DFT results

Formula  Space group  System  Method  Remark  Result  measured
Rb2Na2MgZn3As4  No. 42  -  DFT (r2SCAN)  -  wavenumber of the lowest-lying optical phonon at the Brillouin zone centre (negative if imaginary) 69.31 cm⁻¹  -
Li6BiSb  P4/mmm  -  DFT (PBEsol)  -  ρ_calc 4.365 g/cm^3; nearest-neighbor distance averaged over all atoms 2.836 Å; Sb–neighbour distance averaged over the 8 closest atoms 2.827 Å; Bi–neighbour distance averaged over the 8 closest atoms 2.861 Å  -
dicobalt nitride  No. 58  applied [010]–[100] shear of +3.6%  HLE17  -  electronic density of states near the Fermi level (within about 0.2 eV) 0.785 states/eV per atom  -
ZnGa2SeS3  Cm  -  PBEsol+U  -  computed lowest direct bandgap 1.598 eV  -
Ga5N3As2  R3m  -1% biaxial strain in the (10-10) plane  PBEsol0  -  elastic strain energy 2.402 meV per atom; average in-plane stress (tensile positive) -2.456 GPa  -
InGaSe3  No. 36  -  r2SCAN+D3(BJ)  -  volume per atom 25.6 Å³/atom  -
Bi3GaSe6  No. 160  -  GFN1-xTB (tight binding)  -  elastic stiffness coefficient c11 60.34 GPa; elastic stiffness coefficient c12 61.60 GPa; elastic stiffness coefficient c13 28.84 GPa; elastic stiffness coefficient c33 50.17 GPa; elastic stiffness coefficient c44 7.48 GPa  -
LiIn2PS2  No. 119  -  LAK  doubtful: it includes the strain energy of another functional's geometry  formation energy per atom -0.98 eV per atom  -
Sc2ZrMg  Pmm2  -  WC  -  electronic density of states near the Fermi level (within about 0.2 eV) 1.487 states/eV per atom; average electron speed at the Fermi level 1.881 10⁵ m/s  -
Zn3Pt6CoNi2  No. 12  in the Mg3Pt6CoNi2 lattice  DFT (PBEsol)  -  electronic density of states near the Fermi level (within about 0.4 eV) 0.862 states/eV per atom; spin polarisation near the Fermi level -37.46 %; maximum site-projected spin moment 1.966 μB  -
Co4HfNbSi4  Cmmm  +2.4% uniaxial strain along [100]  DFT (PBEsol)  without LO-TO splitting  highest optical phonon frequency at Γ 544 cm⁻¹  -
HHgOF  No. 62  -  DFT (r2SCAN)  doubtful: two programs disagree under PBEsol  wavenumber of the lowest-lying optical phonon at the Brillouin zone centre (negative if imaginary) -88.45 cm⁻¹  -
chalcopyrite AgInSe2  I-42d  +1.5% biaxial strain in the (110) plane  DFT (r2SCAN)  without LO-TO splitting  highest optical phonon frequency at Γ 202 cm⁻¹  unstrained AgInSe2 (I-42d): highest zone-centre phonon = 219 cm⁻¹ (single crystal, polarised far-infrared reflectivity at room temperature)
WMo2  No. 2  -3% equibiaxial strain in (010)  EAM (force field)  without LO-TO splitting  highest optical phonon frequency at Γ 290 cm⁻¹  -
RbMgN3O6  No. 146  -  hybrid DFT (HSE06)  -  computed lowest direct bandgap 4.662 eV  -
L12 Pt3Ni  Pm-3m  -  hybrid DFT (HSE06)  doubtful  volume per atom 14.4 Å³/atom  -
B5AlP4As2  P3m1  -  hybrid DFT (HSE06)  doubtful  computed band-gap energy 0.23 eV  -
V5Si  No. 166  -  SevenNet-0 (machine-learned potential)  -  formation energy per atom -0.14 eV per atom  -
Zr4S2Se5Te  P3m1  -  r2SCAN+rVV10  without LO-TO splitting  highest optical phonon frequency at Γ 311 cm⁻¹  -
Ga4PAsSb2  No. 25  uniaxial strain ∥ [010]: -1.5%  hybrid DFT (HSE06)  -  computed band-gap energy 0.66 eV  -
VAl  Cmmm  -  r2SCAN-L  -  volume per atom 14.0 Å³/atom  -
FeSi-type ruthenium monosilicide  No. 198  [001] axis strained by +3%, remaining dimensions unchanged  DFT (r2SCAN)  without LO-TO splitting  highest optical phonon frequency at Γ 433 cm⁻¹  -
Ba2LuAsO6  No. 225  -  DSH  -  computed band-gap energy 6.39 eV  -
Ti2CrMo3  R-3m  -  DFT (r2SCAN)  -  ρ_calc 7.585 g/cm^3; nearest-neighbor distance averaged over all atoms 2.671 Å; a 5.197 Å; unit-cell parameter c 12.23 Å; Cr–neighbour distance averaged over the 6 closest atoms 2.531 Å; Mo–neighbour distance averaged over the 6 closest atoms 2.576 Å  -
MgTiZn2  No. 225  -  DFT (r2SCAN)  -  electronic density of states near the Fermi level (within about 0.2 eV) 0.469 states/eV per atom; average electron speed at the Fermi level 3.846 10⁵ m/s; direction-averaged ω_p 3.773 eV; ρ_0λ averaged over transport directions 16.62 10⁻¹⁶ Ω m²  -
Os3RuSe8  R-3  -  PET-OMAD-S (machine-learned potential)  -  polycrystalline transverse sound velocity 3.095 km s⁻¹; Debye temperature derived from elastic moduli 394.4 K  -
Zr3InN  Pm-3m  -  DFT (PBEsol)  -  Hill shear modulus 11.52 GPa; polycrystalline Young's modulus (Hill) 33.70 GPa; elastic stiffness coefficient c11 155.1 GPa; elastic stiffness coefficient c12 148.2 GPa; elastic stiffness coefficient c44 24.25 GPa; Voigt-Reuss-Hill Poisson ratio ν_VRH 0.463  -
delafossite YCuO2  No. 166  +2% equibiaxial strain in (11-20)  DFT (r2SCAN)  -  static k value 10.9  -
scandium aluminate  No. 11  (100) plane strained biaxially by +3%, remaining dimensions unchanged  SCAN0  -  computed band-gap energy 7.41 eV  -
La2InGa3Al4  No. 38  -  DFT (PBEsol)  -  a 6.103 Å; b-axis length 6.093 Å; unit-cell parameter c 11.19 Å; ρ_calc 5.666 g/cm^3; nearest-neighbor distance averaged over all atoms 2.717 Å  -
LaScCu2  No. 225  -  HISS  -  electronic density of states near the Fermi level (within about 0.2 eV) 0.512 states/eV per atom  -
Cs2KCuF6  No. 225  -0.8% equibiaxial strain in (111)  evGW0@r2SCAN  -  computed band-gap energy 6.38 eV  -